Relaxed structures from a DFT study of Cd on Y's site in Y3Al5O12 (Ia-3d)

They can include metastable forms and reference structures, such as a clean host or a free molecule. Learned potentials proposed many of the starting structures, and made any amorphous part.

A periodic cell (Al20CdO48Y11, charge +3), relaxed in DD-RSH-CAM with forces of up to 0.10 eV/Å left:
80
Lattice="6.0052 6.0052 -6.0052 6.0052 6.0052 6.0052 6.0052 -6.0052 -6.0052" pbc="T T T"
O 11.694 0.564 -10.199
Al 10.448 0.03 -9.124
O 13.262 2.47 -8.655
O 9.371 1.211 -8.448
Al 12.007 2.988 -7.507
O 8.461 3.327 -7.2
O 7.813 -0.36 -6.587
O 11.467 1.739 -6.392
O 12.562 4.207 -6.369
O 6.664 -4.301 -6.325
Al 9.023 -1.481 -5.986
Al 6.011 -0.005 -6.009
Y 9.019 1.465 -6.028
Al 9.117 4.354 -5.959
Y 14.943 4.514 -6.041
Al 11.98 5.973 -5.969
O 6.552 1.809 -5.684
O 10.246 -0.356 -5.404
O 13.754 6.401 -5.446
O 7.712 5 -4.989
O 8.446 -2.648 -4.804
O 14.463 2.642 -4.803
O 9.763 3.261 -4.775
Al 5.898 3.051 -4.655
Y 6.013 -2.994 -4.495
Y 12.082 2.969 -4.497
O 6.378 -0.571 -4.216
O 11.677 5.366 -4.204
O 12.387 0.594 -4.14
O 7.308 4.012 -4.007
O 9.518 7.212 -3.708
O 8.603 1.295 -3.562
O 15.349 4.807 -3.644
O 13.205 8.429 -3.365
O 4.917 2.505 -3.342
Y 4.502 -0.048 -3.054
Al 8.976 -2.853 -2.983
Y 10.511 0.039 -2.966
Al 7.477 0.057 -2.999
Al 9.189 2.998 -3.008
Al 15.045 3.042 -3.037
Al 10.571 5.892 -2.977
Y 13.513 6.014 -2.995
Cd 7.508 6.227 -2.785
O 4.803 -2.417 -2.648
O 10.859 2.393 -2.587
O 13.27 3.564 -2.61
O 8.632 -1.134 -2.411
O 2.703 1.239 -2.421
O 9.326 4.816 -2.441
O 6.306 0.584 -1.767
O 5.496 5.304 -1.796
O 11.648 6.568 -1.796
Al 12.081 2.97 -1.465
Y 12 8.988 -1.54
Y 6.012 2.863 -1.419
O 8.35 2.685 -1.301
O 9.551 8.624 -1.266
O 3.654 3.415 -1.215
O 10.159 0.418 -0.612
O 4.092 -0.337 -0.5
O 7.756 6.361 -0.537
O 11.457 4.18 -0.356
Y 2.998 1.586 -0.142
Al 11.828 -0.001 -0.008
Al 8.938 1.54 -0.035
Y 9 4.517 0.006
Al 9.011 7.509 -0.018
Al 6.037 6.027 0.147
O 11.258 10.242 0.258
O 5.356 1.79 0.408
O 6.568 4.206 0.351
O 10.21 6.363 0.583
O 9.562 2.65 1.175
Al 5.991 3.024 1.519
O 8.635 4.794 2.428
O 4.767 3.604 2.643
Al 9.002 3.002 2.996
Al 7.537 6.012 3.057
O 6.41 5.449 4.295

A periodic cell (Al20CdO48Y11, charge +1), relaxed in DD-RSH-CAM with forces of up to 0.14 eV/Å left:
80
Lattice="6.0052 6.0052 -6.0052 6.0052 6.0052 6.0052 6.0052 -6.0052 -6.0052" pbc="T T T"
O 11.711 0.613 -10.181
Al 10.519 0.009 -9.017
O 13.23 2.521 -8.641
O 9.392 1.208 -8.427
Al 12.005 3.033 -7.505
O 8.424 3.354 -7.235
O 7.802 -0.36 -6.603
O 6.576 -4.197 -6.375
O 11.429 1.805 -6.378
O 12.594 4.233 -6.358
Al 9.018 -1.5 -6.026
Al 12.047 0.041 -5.968
Y 9.007 1.506 -6.023
Al 9.01 4.503 -6.033
Y 15.012 4.516 -5.999
O 6.588 1.788 -5.665
O 10.245 -0.361 -5.473
O 7.79 5.644 -5.527
O 13.807 6.382 -5.42
O 8.439 -2.643 -4.806
O 14.429 2.667 -4.788
O 9.585 3.375 -4.806
Y 6.04 -2.948 -4.499
Al 6 2.989 -4.517
Y 12.015 3.023 -4.511
O 6.376 -0.592 -4.216
O 12.352 0.618 -4.189
O 11.632 5.425 -4.211
O 8.665 1.189 -3.616
O 15.398 4.814 -3.597
O 9.31 7.169 -3.604
O 4.788 2.411 -3.373
O 7.223 3.497 -3.38
O 13.216 8.421 -3.375
Al 3.007 -2.997 -3.005
Al 8.963 -2.943 -2.97
Y 4.503 0.008 -3.009
Al 7.508 0.009 -3.01
Y 10.514 0.013 -3.004
Al 8.962 2.964 -3.048
Al 15.018 3.012 -3.013
Cd 7.506 6.025 -2.995
Al 10.516 6.01 -3.007
Y 13.518 6.014 -3.009
O 4.79 -2.397 -2.646
O 10.77 2.483 -2.641
O 13.216 3.607 -2.643
O 8.665 -1.172 -2.402
O 2.631 1.214 -2.41
O 9.312 4.854 -2.41
O 6.376 0.608 -1.803
O 5.707 5.412 -1.845
O 11.633 6.6 -1.807
Y 6.042 2.961 -1.521
Al 12.002 3.031 -1.503
Y 12.016 9.004 -1.507
O 8.437 2.658 -1.21
O 3.611 3.385 -1.235
O 9.584 8.653 -1.213
O 4.218 -0.358 -0.607
O 10.244 0.377 -0.548
O 7.788 6.385 -0.491
O 11.399 4.24 -0.38
Y 2.962 1.494 -0.069
Al 6.002 0.005 -0.008
Al 9.018 1.516 0.007
Al 12.008 6.016 -0.005
Al 9.011 7.525 0.015
Y 8.969 4.524 0.054
O 5.393 1.781 0.368
O 6.575 4.214 0.355
O 11.429 10.222 0.36
O 10.222 6.378 0.593
O 9.617 2.637 1.222
Al 5.997 2.99 1.49
O 8.636 4.806 2.398
O 4.763 3.535 2.629
Al 7.502 6.012 2.997
O 6.346 5.403 4.178
Al 6.043 5.981 5.961

A periodic cell (Al20CdO48Y11, charge -1), relaxed in DD-RSH-CAM with forces of up to 0.15 eV/Å left:
80
Lattice="6.0052 6.0052 -6.0052 6.0052 6.0052 6.0052 6.0052 -6.0052 -6.0052" pbc="T T T"
O 11.633 0.613 -10.242
Al 10.544 -0.001 -9.011
O 13.228 2.507 -8.639
O 9.379 1.205 -8.431
Al 12.012 3.018 -7.506
O 8.425 3.347 -7.224
O 7.805 -0.362 -6.605
O 6.599 -4.208 -6.382
O 11.416 1.805 -6.372
O 12.597 4.217 -6.354
Al 9.013 -1.503 -6.014
Y 9.012 1.495 -6.01
Al 9.01 4.5 -6.025
Y 15.023 4.504 -6.006
Al 6.017 6.001 -5.997
O 6.59 1.786 -5.662
O 7.793 5.632 -5.513
O 10.219 -0.363 -5.42
O 13.812 6.366 -5.414
O 8.418 -2.629 -4.803
O 14.429 2.655 -4.792
O 9.606 3.366 -4.812
Y 6.02 -3.038 -4.495
Al 6.006 2.986 -4.509
Y 12.007 3.004 -4.498
O 6.373 -0.581 -4.212
O 12.359 0.6 -4.204
O 11.642 5.423 -4.213
O 8.665 1.196 -3.605
O 15.383 4.799 -3.586
O 9.388 7.234 -3.618
O 4.788 2.408 -3.371
O 7.224 3.498 -3.378
O 13.216 8.41 -3.368
Y 4.504 0 -3.006
Al 7.516 -0.001 -3.006
Y 10.514 -0.002 -3.005
Al 3.005 3.004 -3
Al 9 3.013 -3.009
Cd 7.507 6.004 -3.005
Al 10.478 6.003 -3.005
Y 13.51 6.003 -3.005
Al 8.999 8.996 -3.004
O 4.789 -2.411 -2.641
O 10.802 2.413 -2.641
O 13.216 3.598 -2.642
O 8.664 -1.197 -2.406
O 2.636 1.207 -2.425
O 9.388 4.773 -2.392
O 6.375 0.579 -1.798
O 5.628 5.392 -1.774
O 11.641 6.586 -1.798
Y 6.017 3.037 -1.521
Al 12.008 3.008 -1.502
Y 12.005 9.007 -1.509
O 8.418 2.629 -1.208
O 3.581 3.353 -1.21
O 9.604 8.64 -1.202
O 4.223 -0.367 -0.597
O 10.218 0.363 -0.59
O 7.793 6.377 -0.5
O 11.433 4.209 -0.352
Al 6.005 0.005 -0.001
Y 2.991 1.487 0.032
Al 9.014 1.504 0.003
Y 8.998 4.518 -0.037
Al 6.017 6.007 -0.014
Al 12.011 5.999 -0.004
Al 9.01 7.508 0.014
O 5.429 1.795 0.346
O 6.6 4.205 0.369
O 11.417 10.205 0.363
O 10.227 6.369 0.591
O 9.589 2.653 1.205
Al 6.003 2.996 1.496
O 8.642 4.797 2.419
O 4.797 3.59 2.635
Al 9.01 3.001 2.994
Al 7.5 6.004 2.999
O 6.354 5.405 4.197

A periodic cell (Al20CdO48Y11, net moment 1 μB), relaxed in DD-RSH-CAM:
80
Lattice="6.0052 6.0052 -6.0052 6.0052 6.0052 6.0052 6.0052 -6.0052 -6.0052" pbc="T T T"
O 11.693 0.575 -10.179
Al 10.457 0.035 -9.11
O 13.24 2.507 -8.643
O 9.36 1.208 -8.446
Al 12.019 3.009 -7.505
O 8.428 3.347 -7.226
O 7.805 -0.358 -6.603
O 6.59 -4.212 -6.359
O 11.438 1.79 -6.364
O 12.6 4.216 -6.356
Al 9.015 -1.5 -6.024
Y 9.003 1.504 -6.004
Al 9.023 4.496 -6.03
Y 15.007 4.492 -6.015
Al 6.037 5.988 -6.005
Al 12.01 5.992 -5.997
O 6.592 1.786 -5.653
O 10.245 -0.361 -5.47
O 7.81 5.634 -5.514
O 13.806 6.363 -5.414
O 8.428 -2.622 -4.812
O 14.421 2.633 -4.799
O 9.601 3.367 -4.805
Y 6.037 -2.998 -4.492
Al 6.007 2.993 -4.507
Y 12.004 3.021 -4.495
O 6.369 -0.587 -4.216
O 12.371 0.597 -4.171
O 11.641 5.407 -4.205
O 8.659 1.2 -3.613
O 15.366 4.792 -3.618
O 9.417 7.247 -3.635
O 4.797 2.397 -3.369
O 7.21 3.535 -3.355
O 13.212 8.423 -3.372
Cd 7.591 6.028 -3.095
Y 4.502 -0.013 -3.011
Al 7.517 -0.004 -3.017
Y 10.509 0.013 -2.964
Al 3.008 2.99 -3.009
Al 9.003 3.018 -3.012
Al 10.485 6.006 -3.004
Y 13.487 6.003 -3.001
O 4.793 -2.419 -2.638
O 10.801 2.41 -2.635
O 13.224 3.587 -2.634
O 8.665 -1.19 -2.404
O 2.646 1.207 -2.404
O 9.388 4.778 -2.391
O 6.381 0.58 -1.801
O 5.485 5.362 -1.753
O 11.643 6.59 -1.8
Y 6.061 2.894 -1.51
Al 12.011 3 -1.495
Y 12.003 9.002 -1.506
O 8.421 2.612 -1.21
O 3.625 3.384 -1.228
O 9.6 8.637 -1.212
O 4.232 -0.368 -0.6
O 10.231 0.355 -0.56
O 7.757 6.359 -0.549
O 11.433 4.213 -0.359
Y 3.006 1.495 0.017
Al 9.014 1.494 0.009
Y 9.008 4.502 -0.041
Al 12.004 6.003 -0.009
Al 8.992 7.499 -0.011
Al 6.047 6.037 0.103
O 6.581 4.207 0.339
O 5.43 1.779 0.363
O 11.425 10.211 0.367
O 10.206 6.361 0.574
O 9.602 2.638 1.207
Al 5.997 3.006 1.495
O 8.64 4.796 2.417
O 4.798 3.613 2.633
Al 3.006 3.001 2.997
Al 9.004 3.008 2.991
Al 7.514 6.001 3.028
O 6.361 5.406 4.212

A periodic cell (Al20CdO48Y11, charge +2, net moment 1 μB), relaxed in HSE06 with forces of up to 0.18 eV/Å left:
80
Lattice="6.0052 6.0052 -6.0052 6.0052 6.0052 6.0052 6.0052 -6.0052 -6.0052" pbc="T T T"
O 11.652 0.613 -10.258
Al 9.039 -2.962 -9.028
Al 10.559 -0.015 -9.021
O 13.242 2.466 -8.639
O 9.409 1.201 -8.42
Al 11.994 2.998 -7.5
O 8.439 3.326 -7.211
O 7.802 -0.368 -6.61
O 6.675 -4.299 -6.353
O 11.43 1.753 -6.394
O 12.573 4.215 -6.365
Al 9.006 -1.494 -5.987
Al 6.012 -0.01 -6.004
Y 9.028 1.458 -6.038
Al 9.119 4.349 -5.974
Y 14.947 4.526 -6.04
Al 11.985 6 -5.983
O 6.575 1.802 -5.686
O 10.224 -0.374 -5.377
O 13.761 6.406 -5.429
O 7.721 5 -4.983
O 8.413 -2.659 -4.799
O 14.459 2.665 -4.792
O 9.779 3.26 -4.787
Al 5.906 3.039 -4.652
Y 5.992 -3.028 -4.499
Y 12.081 2.956 -4.5
O 6.382 -0.59 -4.213
O 12.368 0.6 -4.176
O 11.663 5.384 -4.217
O 7.346 3.97 -4.007
O 9.398 7.195 -3.67
O 8.602 1.289 -3.583
O 15.39 4.806 -3.614
O 13.215 8.393 -3.358
O 4.909 2.488 -3.346
Al 8.971 -2.902 -2.983
Y 4.508 -0.026 -3.033
Al 7.48 0.05 -2.992
Y 10.506 0.021 -3.002
Al 9.166 2.998 -3.021
Al 10.546 5.948 -3
Y 13.539 6.01 -3.003
Al 15.015 8.992 -3.012
Cd 7.494 6.214 -2.761
O 4.793 -2.395 -2.644
O 10.851 2.39 -2.597
O 13.262 3.59 -2.617
O 8.632 -1.155 -2.404
O 2.684 1.234 -2.426
O 9.346 4.809 -2.424
O 6.314 0.605 -1.766
O 5.67 5.332 -1.79
O 11.637 6.59 -1.793
Al 12.072 2.98 -1.473
Y 12.009 8.99 -1.537
Y 5.978 3.007 -1.43
O 8.332 2.705 -1.314
O 9.58 8.623 -1.25
O 3.623 3.373 -1.198
O 10.143 0.424 -0.654
O 4.1 -0.344 -0.526
O 7.795 6.384 -0.487
O 11.434 4.182 -0.353
Y 2.987 1.561 -0.107
Al 8.931 1.554 -0.051
Al 11.812 0.016 -0.009
Y 8.989 4.529 0.021
Al 6.014 5.995 0.023
Al 9.034 7.518 0.013
O 11.257 10.241 0.262
O 5.337 1.801 0.396
O 6.606 4.201 0.393
O 10.235 6.371 0.621
O 9.568 2.653 1.174
Al 6.002 3 1.523
O 8.636 4.79 2.418
O 4.766 3.591 2.638
Al 7.518 6.012 3.029
O 6.401 5.429 4.283

A periodic cell (Al20CdO48Y11, charge +1), relaxed in HSE06:
80
Lattice="6.0052 6.0052 -6.0052 6.0052 6.0052 6.0052 6.0052 -6.0052 -6.0052" pbc="T T T"
O 11.673 0.607 -10.185
Al 10.459 0.037 -9.079
O 13.266 2.452 -8.659
O 9.365 1.223 -8.414
Al 12.029 2.998 -7.516
O 8.412 3.372 -7.225
O 7.801 -0.355 -6.609
O 6.597 -4.207 -6.374
O 11.418 1.788 -6.378
O 12.617 4.22 -6.379
Al 9.016 -1.487 -6.013
Y 9.003 1.515 -6.013
Al 9.021 4.513 -6.021
Y 15.004 4.512 -6.004
Al 6.023 5.996 -6.008
Al 12.006 5.994 -6.011
Al 12.037 0.033 -5.917
O 6.6 1.797 -5.649
O 7.813 5.665 -5.455
O 10.24 -0.354 -5.428
O 13.792 6.388 -5.413
O 8.426 -2.641 -4.813
O 14.405 2.644 -4.802
O 9.61 3.384 -4.8
Y 6.024 -2.986 -4.506
Al 5.993 3.002 -4.508
Y 12.019 3.019 -4.511
O 6.372 -0.596 -4.219
O 12.367 0.623 -4.174
O 11.66 5.381 -4.216
O 9.503 7.262 -3.666
O 8.648 1.226 -3.623
O 15.366 4.806 -3.643
O 4.788 2.394 -3.368
O 7.202 3.57 -3.359
O 13.216 8.418 -3.371
Cd 7.509 5.952 -3.072
Al 8.977 -2.903 -2.982
Y 4.503 -0.005 -3.023
Al 7.504 0.027 -3.018
Y 10.51 0.053 -2.965
Al 8.99 3.014 -3.027
Al 15.019 3.012 -3.029
Al 10.561 5.952 -2.982
Y 13.514 6.018 -3.003
O 4.807 -2.403 -2.644
O 10.787 2.435 -2.642
O 13.231 3.609 -2.634
O 8.652 -1.159 -2.394
O 2.639 1.223 -2.397
O 9.35 4.842 -2.412
O 6.37 0.618 -1.795
O 5.506 5.35 -1.76
O 11.655 6.614 -1.794
Y 6.052 2.922 -1.506
Al 12.007 3.019 -1.502
Y 12.015 9.013 -1.5
O 8.416 2.649 -1.219
O 3.65 3.421 -1.245
O 9.597 8.649 -1.228
O 4.221 -0.352 -0.624
O 10.23 0.375 -0.582
O 7.747 6.367 -0.568
O 11.401 4.229 -0.373
Y 2.961 1.512 -0.093
Al 9.011 1.514 0.001
Y 8.988 4.516 0.002
Al 12.007 6.014 -0.001
Al 8.986 7.51 -0.019
O 6.586 4.209 0.349
O 5.361 1.773 0.397
O 11.408 10.229 0.368
O 10.204 6.377 0.584
O 9.617 2.643 1.213
Al 5.997 3.005 1.499
O 8.64 4.803 2.393
O 4.77 3.584 2.633
Al 9.01 3.016 2.998
Al 7.51 6.006 3.017
O 6.364 5.397 4.212

A periodic cell (Al20CdO48Y11, net moment 1 μB), relaxed in HSE06 with forces of up to 0.20 eV/Å left:
80
Lattice="6.0052 6.0052 -6.0052 6.0052 6.0052 6.0052 6.0052 -6.0052 -6.0052" pbc="T T T"
O 11.637 0.632 -10.24
Al 10.546 0.002 -9.009
Al 9.017 2.996 -9.008
O 13.256 2.444 -8.645
O 9.388 1.207 -8.409
Al 12.022 2.995 -7.51
O 8.411 3.357 -7.223
O 7.806 -0.371 -6.606
O 6.606 -4.212 -6.394
O 11.405 1.789 -6.377
O 12.622 4.214 -6.376
Al 9.018 -1.508 -6.003
Al 6.011 -0.007 -6.001
Y 9.021 1.497 -6.013
Al 9.012 4.5 -6.016
Y 15.023 4.512 -5.994
Al 6.012 5.998 -5.993
O 6.604 1.786 -5.658
O 7.801 5.646 -5.463
O 10.223 -0.373 -5.386
O 13.802 6.378 -5.408
O 8.411 -2.656 -4.8
O 14.415 2.653 -4.789
O 9.614 3.374 -4.799
Y 6.008 -3.03 -4.5
Al 5.996 2.986 -4.511
Y 12.02 2.997 -4.521
O 6.378 -0.599 -4.214
O 12.36 0.615 -4.195
O 11.662 5.382 -4.217
O 9.481 7.243 -3.665
O 8.654 1.211 -3.616
O 15.393 4.802 -3.613
O 4.782 2.392 -3.372
O 7.213 3.527 -3.378
O 13.22 8.395 -3.362
Al 8.969 -2.927 -2.977
Y 4.508 -0.005 -3.009
Al 7.505 0.019 -3.007
Y 10.515 0.031 -2.994
Al 8.979 3.003 -3.025
Al 15.019 3.011 -3.011
Al 10.55 5.948 -2.988
Cd 7.469 5.967 -2.992
Y 13.544 6.009 -3.002
O 4.804 -2.407 -2.641
O 10.787 2.434 -2.644
O 13.224 3.611 -2.644
O 8.652 -1.179 -2.398
O 2.629 1.206 -2.41
O 9.349 4.829 -2.411
O 6.373 0.614 -1.791
O 5.618 5.368 -1.767
O 11.654 6.592 -1.793
Y 6.009 3.025 -1.511
Al 12.01 3.017 -1.507
Y 12.014 9.008 -1.503
O 8.416 2.653 -1.214
O 3.602 3.368 -1.223
O 9.602 8.644 -1.215
O 4.22 -0.369 -0.615
O 10.224 0.375 -0.607
O 7.783 6.375 -0.514
O 11.401 4.217 -0.368
Y 2.963 1.494 -0.079
Al 6.006 -0.007 -0.012
Al 9.012 1.512 -0.003
Y 8.98 4.519 0.015
Al 6.009 6.002 -0.002
Al 9.004 7.512 0.008
O 5.376 1.77 0.384
O 6.601 4.198 0.383
O 11.404 10.213 0.364
O 10.227 6.375 0.601
O 9.604 2.644 1.213
Al 6.004 2.981 1.504
O 8.645 4.791 2.403
O 4.766 3.548 2.633
Al 7.5 5.994 2.999
O 6.358 5.381 4.203

A periodic cell (Al20CdO48Y11, charge +2, net moment 1 μB), relaxed in DD-RSH-CAM with forces of up to 0.12 eV/Å left:
80
Lattice="6.0052 6.0052 -6.0052 6.0052 6.0052 6.0052 6.0052 -6.0052 -6.0052" pbc="T T T"
O 11.63 0.593 -10.261
Al 10.545 -0.021 -9.017
Al 9.013 2.99 -9.013
O 13.255 2.456 -8.653
O 9.403 1.202 -8.432
Al 12.01 2.992 -7.511
O 8.464 3.324 -7.201
O 7.812 -0.364 -6.588
O 6.663 -4.297 -6.354
O 11.448 1.754 -6.399
O 12.563 4.212 -6.371
Al 9.01 -1.493 -5.98
Al 6.017 -0.009 -6
Y 9.034 1.455 -6.035
Al 9.12 4.35 -5.958
Y 14.946 4.523 -6.037
Al 11.985 6 -5.982
O 6.553 1.812 -5.691
O 10.219 -0.37 -5.375
O 13.76 6.402 -5.445
O 7.721 4.994 -4.989
O 8.434 -2.666 -4.799
O 14.468 2.66 -4.799
O 9.773 3.258 -4.78
Al 5.899 3.051 -4.658
Y 5.997 -3.043 -4.502
Y 12.084 2.949 -4.507
O 6.384 -0.566 -4.209
O 12.37 0.591 -4.175
O 11.678 5.39 -4.213
O 7.329 3.981 -4.026
O 9.503 7.219 -3.682
O 8.609 1.295 -3.561
O 15.379 4.805 -3.608
O 4.908 2.515 -3.351
O 13.212 8.414 -3.356
Al 8.966 -2.87 -2.977
Y 4.511 -0.033 -3.046
Y 10.51 0.031 -3.004
Al 7.479 0.064 -2.99
Al 9.185 3.001 -3.006
Al 15.039 3.047 -3.033
Al 10.575 5.894 -2.976
Y 13.55 6.017 -3.005
O 4.804 -2.416 -2.652
Cd 7.444 6.169 -2.734
O 10.86 2.398 -2.594
O 13.26 3.577 -2.622
O 8.63 -1.143 -2.415
O 2.687 1.232 -2.438
O 9.339 4.81 -2.442
O 6.306 0.592 -1.768
O 5.624 5.332 -1.771
O 11.656 6.562 -1.793
Al 12.077 2.981 -1.474
Y 12.004 8.988 -1.54
Y 5.958 3.012 -1.423
O 8.342 2.708 -1.304
O 9.556 8.629 -1.252
O 3.599 3.376 -1.203
O 10.137 0.427 -0.645
O 4.091 -0.342 -0.505
O 7.79 6.38 -0.479
O 11.459 4.177 -0.348
Y 2.982 1.568 -0.141
Al 11.796 0.019 -0.012
Al 8.927 1.554 -0.047
Y 8.991 4.533 0.015
Al 6.007 5.992 0.028
Al 9.029 7.515 0.005
O 11.258 10.244 0.252
O 5.347 1.806 0.394
O 6.594 4.202 0.395
O 10.231 6.368 0.601
O 9.55 2.657 1.172
Al 5.999 3.005 1.522
O 8.639 4.794 2.438
O 4.766 3.576 2.644
Al 7.517 6.012 3.028
O 6.397 5.446 4.28

A periodic cell (Al20CdO48Y11, charge +1), relaxed in DD-RSH-CAM with forces of up to 0.17 eV/Å left:
80
Lattice="6.0052 6.0052 -6.0052 6.0052 6.0052 6.0052 6.0052 -6.0052 -6.0052" pbc="T T T"
O 11.683 0.592 -10.179
Al 10.444 0.052 -9.111
O 13.275 2.475 -8.661
O 9.356 1.224 -8.437
Al 12.034 2.998 -7.517
O 8.427 3.37 -7.224
O 7.808 -0.354 -6.591
O 6.591 -4.204 -6.38
O 11.439 1.791 -6.371
O 12.604 4.22 -6.377
Al 9.023 -1.487 -6.01
Al 6.006 0.006 -6.004
Y 9.004 1.51 -6.012
Al 9.024 4.513 -6.025
Y 15.006 4.51 -6
Al 6.027 5.998 -6.007
Al 12.005 5.995 -6.011
Al 12.041 0.041 -5.89
O 6.586 1.797 -5.652
O 7.818 5.667 -5.477
O 10.243 -0.349 -5.44
O 13.796 6.383 -5.426
O 8.445 -2.64 -4.809
O 14.419 2.644 -4.802
O 9.592 3.383 -4.801
Y 6.029 -2.998 -4.503
Al 5.989 2.998 -4.51
Y 12.019 3.023 -4.512
O 6.37 -0.583 -4.216
O 12.367 0.613 -4.163
O 11.665 5.386 -4.212
O 9.545 7.26 -3.658
O 8.648 1.228 -3.608
O 15.359 4.811 -3.636
O 4.788 2.405 -3.366
O 7.195 3.546 -3.356
O 13.21 8.438 -3.369
Cd 7.506 5.913 -3.112
Al 8.976 -2.874 -2.976
Y 4.507 -0.009 -3.025
Al 7.502 0.032 -3.02
Y 10.509 0.062 -2.956
Al 8.985 3.014 -3.026
Al 15.019 3.013 -3.027
Al 10.576 5.918 -2.965
Y 13.512 6.022 -3
O 4.81 -2.421 -2.648
O 10.788 2.45 -2.642
O 13.227 3.597 -2.64
O 8.652 -1.146 -2.404
O 2.64 1.218 -2.407
O 9.337 4.848 -2.426
O 6.37 0.61 -1.799
O 5.467 5.362 -1.761
O 11.663 6.59 -1.793
Y 6.046 2.903 -1.501
Al 12.009 3.02 -1.504
Y 12.012 9.014 -1.503
O 8.422 2.644 -1.216
O 3.623 3.413 -1.242
O 9.577 8.656 -1.226
O 4.22 -0.348 -0.612
O 10.229 0.375 -0.568
O 7.743 6.364 -0.542
O 11.42 4.225 -0.369
Y 2.961 1.518 -0.11
Al 9.01 1.514 0.003
Y 8.985 4.519 -0.006
Al 8.983 7.51 -0.019
O 6.567 4.212 0.348
O 5.386 1.775 0.393
O 11.427 10.228 0.366
O 10.202 6.374 0.568
O 9.598 2.648 1.208
Al 5.989 3.01 1.501
O 8.644 4.807 2.408
O 4.77 3.579 2.64
Al 9.007 3.018 2.995
Al 7.511 6.003 3.022
O 6.364 5.415 4.217

A periodic cell (Al20CdO48Y11, net moment 1 μB), relaxed in DD-RSH-CAM with forces of up to 0.17 eV/Å left:
80
Lattice="6.0052 6.0052 -6.0052 6.0052 6.0052 6.0052 6.0052 -6.0052 -6.0052" pbc="T T T"
O 11.635 0.613 -10.232
Al 10.536 0.002 -9.006
Al 9.018 3 -9.01
O 13.267 2.46 -8.655
O 9.38 1.207 -8.423
Al 12.031 2.996 -7.515
O 8.425 3.36 -7.221
O 7.813 -0.366 -6.591
O 6.597 -4.211 -6.394
O 11.422 1.794 -6.379
O 12.609 4.212 -6.376
Al 9.021 -1.504 -6.001
Al 6.015 -0.008 -6
Y 9.022 1.502 -6.011
Al 9.011 4.505 -6.014
Y 15.026 4.515 -5.988
Al 6.013 5.998 -5.988
O 6.591 1.786 -5.662
O 7.804 5.654 -5.472
O 10.219 -0.365 -5.394
O 13.805 6.375 -5.42
O 8.436 -2.66 -4.801
O 14.429 2.654 -4.793
O 9.597 3.374 -4.801
Y 6.008 -3.04 -4.503
Al 5.993 2.979 -4.512
Y 12.022 2.995 -4.52
O 6.38 -0.58 -4.212
O 12.358 0.604 -4.191
O 11.667 5.387 -4.214
O 9.543 7.251 -3.66
O 8.657 1.217 -3.602
O 15.386 4.805 -3.601
O 4.779 2.404 -3.371
O 7.204 3.497 -3.373
O 13.218 8.415 -3.361
Al 8.968 -2.886 -2.97
Y 4.511 -0.008 -3.016
Al 7.505 0.032 -3.007
Y 10.514 0.047 -2.989
Al 8.979 3.005 -3.021
Al 15.017 3.014 -3.017
Cd 7.431 5.906 -2.98
Al 10.567 5.895 -2.965
Y 13.541 6.012 -3.005
O 4.811 -2.425 -2.647
O 10.793 2.445 -2.647
O 13.222 3.596 -2.645
O 8.653 -1.161 -2.407
O 2.631 1.204 -2.422
O 9.328 4.833 -2.424
O 6.367 0.601 -1.795
O 5.598 5.376 -1.759
O 11.663 6.569 -1.796
Y 6.004 3.021 -1.507
Al 12.01 3.014 -1.508
Y 12.015 9.011 -1.501
O 8.426 2.65 -1.21
O 3.581 3.368 -1.224
O 9.58 8.653 -1.217
O 4.216 -0.364 -0.606
O 10.223 0.373 -0.59
O 7.781 6.374 -0.495
O 11.424 4.212 -0.364
Y 2.953 1.49 -0.108
Al 6.003 -0.003 -0.013
Al 9.011 1.512 -0.001
Y 8.982 4.521 -0.001
Al 6.007 6.002 -0.002
Al 9.003 7.512 0.004
O 5.391 1.776 0.38
O 6.588 4.198 0.38
O 11.418 10.211 0.366
O 10.225 6.374 0.582
O 9.591 2.648 1.209
Al 6.001 2.986 1.503
O 8.648 4.796 2.414
O 4.77 3.538 2.64
Al 7.5 5.993 2.998
O 6.358 5.396 4.202
